| Compound | Symmetry | System | Theory | Remark | Result | experiment |
|---|---|---|---|---|---|---|
| InGaN2 | P3m1 | - | WC | - | lowest zone-center optical phonon frequency (negative if imaginary) 104.4 cm⁻¹ | - |
| Li$_{2}$PbGeS$_{4}$ | C2/m | - | GGA-PBE | - | enthalpy of formation -0.6 eV per atom | - |
| Na$_{4}$Au$_{2}$SbAs | Amm2 | - | GGA-PBE | - | harmonic average of the effective mass of holes over crystal directions 0.303 m0 | - |
| TaNb$_{5}$N$_{6}$ | P$\bar{6}$2m | +1.6% isotropic strain within the (0001) plane | revPBE | - | cell volume per atom 11 Å^3/atom | - |
| rock-salt YS | - | - | PW91 | - | density of electronic states g(E) within roughly 0.2 eV on either side of the Fermi level 0.467 states/eV per atom; mean carrier speed at the Fermi energy 8.560 10⁵ m/s; isotropic shear modulus μ (Hill approximation) 43.08 GPa; Young's modulus (Voigt–Reuss–Hill average) 112.2 GPa; elastic constant C$_{11}$ 227.8 GPa; elastic constant C$_{12}$ 28.39 GPa | shear modulus 48.9 GPa (from the elastic constants, on a single crystal), Young's modulus 125.5 GPa (single crystal, isotropic average of ultrasonic single-crystal elastic constants), C11 250 GPa, C12 20 GPa |
| Co₂Ni₃Tb | No. 65 | (100) in-plane biaxial strain of -2% | GGA-PBEsol | - | density of electronic states g(E) within roughly 0.2 eV on either side of the Fermi level 1.780 states/eV per atom; spin polarization near the Fermi level -66.66 %; maximum local spin moment 5.782 μ_B; E$_{strain}$ 9.070 meV per atom; mean biaxial stress (tension positive) -5.905 GPa | - |
| TaWTe$_{4}$ | P$\bar{6}$m2 | - | rev-vdW-DF2 | - | density of electronic states g(E) within roughly 0.2 eV on either side of the Fermi level 0.559 states/eV per atom | - |
| YAgO$_{2}$ | P$\bar{6}$m2 | P3m1 symmetry prior to optimization | MACE-MPA-0 (machine-learned potential) | - | relative energy vs. the P$\bar{6}$m2 polymorph 0.00 meV per atom | - |
| HfZrSi2O8 | C222 | - | r²SCAN | doubtful: it includes the strain energy of another functional's geometry | enthalpy of formation -3.1 eV per atom | - |
| TaCr$_{5}$N$_{6}$ | P$\bar{6}$m2 | - | GGA-PBE | - | density of electronic states g(E) within roughly 0.4 eV on either side of the Fermi level 0.679 states/eV per atom | - |
| PbBi$_{2}$RuO$_{6}$ | Pmm2 | - | GGA-PBEsol | - | density of electronic states g(E) within roughly 0.2 eV on either side of the Fermi level 0.224 states/eV per atom | - |
| BaSiO3 | Amm2 | +2% biaxial strain in the (001) plane, other dimensions held | GGA-PBEsol | - | mean biaxial stress (tension positive) 5.099 GPa | - |
| MnWO4 | P2/c | +1.5% biaxial strain in the (100) plane | GGA-PBEsol | - | longest W bond length in the first coordination shell 2.134 Å; out-of-plane strain normal to (100) -1.526 % | - |
| AuCu$_{3}$Sn$_{4}$ | C2/m | [010], [100] shear strain component = +3% | GGA-PBEsol | - | density of electronic states g(E) within roughly 0.2 eV on either side of the Fermi level 0.318 states/eV per atom; E$_{strain}$ 2.066 meV per atom | - |
| In$_{2}$TeSe | R3m | P = 4 GPa | PBE0@PBE | - | theoretical band gap E$_{g}$ 1.2 eV | - |
| Ag$_{4}$AuNiSn$_{2}$ | P$\bar{4}$m2 | - | TPSS | doubtful | DOS(E$_{F}$) 0.358 states/eV per atom | - |
| CdHg3Zn2O6 | P3m1 | - | r²SCAN | - | theoretical density 8.515 g/cm³; average nearest-neighbour interatomic distance 2.076 Å; lattice parameter along the a axis 3.425 Å; cell length c 18.06 Å; mean distance d$_{avg}$ of the 4 nearest atoms from the O site 2.166 Å | - |
| PbSi$_{5}$ | P3m1 | - | r²SCAN | - | elastic constant C$_{33}$ 164.3 GPa; elastic constant C$_{44}$ 43.79 GPa; ν$_{H}$ 0.246; polycrystalline longitudinal sound velocity 5.708 km s⁻¹; transverse sound velocity v$_{t}$ of the polycrystalline aggregate 3.315 km s⁻¹; Θ$_{D}$ (elastic) 385.7 K | - |
| LiLa$_{3}$In$_{4}$ | I4mm | - | GGA-PBEsol | - | enthalpy of formation -0.5 eV per atom | - |
| LaScO3 | C2/m | - | GGA-PBE | - | theoretical density 5.356 g/cm³; average nearest-neighbour interatomic distance 2.168 Å; lattice parameter along the a axis 13.25 Å; length of lattice vector b 3.801 Å; cell length c 6.317 Å; β (conventional cell) 115.4 ° | LaScO3 (perovskite, Pnma): density 5.786 g/cm³ (from unit-cell volume) |
| ZrW2TiSi4 | Pm | -0.75% biaxial strain in the (001) plane | GGA-PBE | - | lattice parameter along the a axis 4.888 Å; length of lattice vector b 3.952 Å; cell length c 6.257 Å; theoretical density 8.506 g/cm³; average nearest-neighbour interatomic distance 2.514 Å; shortest bond length from W to its first coordination sphere 2.554 Å | - |
| TaOSe | Pmn21 | - | GGA-PBEsol | - | cell volume per atom 17 Å^3/atom | - |
| KAuS$_{5}$ | Ibam | [010], [001] shear strain component = +3.6% | PET-OMat-S (machine-learned potential) | - | E$_{strain}$ 0.330 meV per atom; shearing stress (τ) 0.111 GPa | - |
| PbTi$_{2}$SnS$_{6}$ | P4/mmm | - | PW91 | - | theoretical band gap E$_{g}$ 0.0 eV | - |